CaNbF6 [R-3m]
functional: hybrid DFT (HSE06)
computed minimum direct energy gap: 2.36 eV
computed Eg^SOC: 2.21 eV

WTe8Se7O32 [P1]
functional: hybrid DFT (HSE06)
computed minimum direct energy gap: 3.70 eV

Sr6Cu3N5 (strontium copper nitride) [P42mc]
functional: r2SCANh
computed minimum direct energy gap: 1.51 eV
theoretical density: 4.80 g/cm3
ΔE vs. competing phases: -15 meV per atom

Ag2ZnGeSe4 [I-4]
functional: HSE06+D3
computed minimum direct energy gap: 1.38 eV
computed Eg^SOC: 1.32 eV
theoretical density: 5.81 g/cm3
ΔE vs. competing phases: 1 meV per atom

AlS (aluminum sulfide) [P63/mmc]
functional: HSE06+D3
computed minimum direct energy gap: 3.11 eV
theoretical density: 2.35 g/cm3
ΔE vs. competing phases: 77 meV per atom

SrBi2Ta2O9 (strontium bismuth tantalum oxide) [I4/mmm]
functional: hybrid DFT (HSE06)
computed minimum direct energy gap: 4.14 eV
computed Eg^SOC: 3.17 eV
experimental value: SrBi2Ta2O9 (Cmc21): band gap = 3.94 eV (photoconductivity)

Sc3MoN4 [I-43m]
functional: hybrid DFT (HSE06)
computed minimum direct energy gap: 1.58 eV
computed Eg^SOC: 1.57 eV

TlBiSe2 [R-3m]
functional: r2SCANh
computed minimum direct energy gap: 0.83 eV
theoretical density: 7.86 g/cm3
ΔE vs. competing phases: -48 meV per atom

Li2BaMg(PO4)2 [P-3]
functional: hybrid DFT (HSE06)
computed minimum direct energy gap: 7.92 eV
theoretical density: 3.89 g/cm3
ΔE vs. competing phases: 7 meV per atom

CdIn4P4S [R3m]
functional: hybrid DFT (HSE06)
computed minimum direct energy gap: 1.25 eV
computed Eg^SOC: 1.21 eV
theoretical density: 4.70 g/cm3
ΔE vs. competing phases: 10 meV per atom

Ba4AgAuO6 [Cmcm]
functional: hybrid DFT (HSE06)
computed minimum direct energy gap: 3.14 eV
computed Eg^SOC: 3.08 eV

Rb2MgZnF6 (rubidium magnesium zinc fluoride) [P4/mmm]
functional: hybrid DFT (HSE06)
computed minimum direct energy gap: 8.16 eV
computed Eg^SOC: 7.66 eV

SrCu2GeSe4 [Ama2]
functional: hybrid DFT (HSE06)
computed minimum direct energy gap: 1.86 eV

ZnSiAsP [I212121]
functional: hybrid DFT (HSE06)
computed minimum direct energy gap: 1.89 eV
computed Eg^SOC: 1.82 eV
theoretical density: 4.07 g/cm3
ΔE vs. competing phases: 8 meV per atom

KMgSb (potassium magnesium antimonide) [P4/nmm]
functional: hybrid DFT (HSE06)
computed minimum direct energy gap: 1.89 eV

GeSb12O20 [I23]
functional: hybrid DFT (HSE06)
computed minimum direct energy gap: 3.76 eV

ordered SnSe0.75S0.25 [Pm]
functional: hybrid DFT (HSE06)
computed minimum direct energy gap: 1.49 eV
computed Eg^SOC: 1.09 eV
theoretical density: 5.67 g/cm3
ΔE vs. competing phases: 4 meV per atom
experimental value: SnSe0.75S0.25 (alloy, Pnma): band gap = 0.99 eV (77 K)

Ba2GeP2 [P21/c]
functional: hybrid DFT (HSE06)
computed minimum direct energy gap: 1.18 eV
computed Eg^SOC: 0.94 eV

ordered In1.5Ga0.5O3 [R-3]
functional: hybrid DFT (HSE06)
computed minimum direct energy gap: 3.08 eV
computed Eg^SOC: 3.00 eV

SrSc2O4 (strontium scandium oxide) [Cmcm]
functional: r2SCANh
computed minimum direct energy gap: 4.32 eV
theoretical density: 4.58 g/cm3
ΔE vs. competing phases: 34 meV per atom
experimental value: SrSc2O4 (Pnma): density = 4.59 g/cm³

Cd3SeS2 [Fdd2]
functional: hybrid DFT (HSE06)
computed minimum direct energy gap: 1.86 eV
computed Eg^SOC: 1.79 eV

LiGdTe2 (lithium gadolinium telluride) [R-3m]
functional: hybrid DFT (HSE06)
computed minimum direct energy gap: 1.79 eV

CaBiTaO5 (calcium bismuth tantalum oxide) [Pbca]
functional: hybrid DFT (HSE06)
computed minimum direct energy gap: 4.38 eV
theoretical density: 7.35 g/cm3
ΔE vs. competing phases: 22 meV per atom

BaAg2GeS4 [I-42m]
functional: hybrid DFT (HSE06)
computed minimum direct energy gap: 2.08 eV

V2Mo2O11 [Pnma]
functional: r2SCAN+U
computed minimum direct energy gap: 2.21 eV

zinc-blende GaAs [F-43m]
functional: hybrid DFT (HSE06)
computed minimum direct energy gap: 1.45 eV
computed Eg^SOC: 1.33 eV
experimental value: band gap = 1.42 eV (zincblende, 297 K, earlier measurement quoted from literature), band gap = 1.43 eV (zincblende)

Li7O2Cl3 [I4/mmm]
functional: DFT (r2SCAN)
computed minimum direct energy gap: 6.03 eV

Zn4P6ON12 [I-43m]
functional: hybrid DFT (HSE06)
computed minimum direct energy gap: 4.73 eV

SnSbSe2Cl [C2/m]
functional: hybrid DFT (HSE06)
computed minimum direct energy gap: 1.05 eV
computed Eg^SOC: 0.78 eV

ordered Ga0.5Al1.5O3 [P-1]
functional: DFT (r2SCAN)
computed minimum direct energy gap: 4.82 eV
experimental value: Ga0.5Al1.5O3 (alloy, R-3c): band gap = 7.88 eV (film, XPS energy-loss onset)

Ga3SiCN3 [Pm]
functional: hybrid DFT (HSE06)
computed minimum direct energy gap: 3.89 eV
computed Eg^SOC: 3.89 eV

Mg2GeS4 [Pnma]
functional: hybrid DFT (HSE06)
computed minimum direct energy gap: 3.59 eV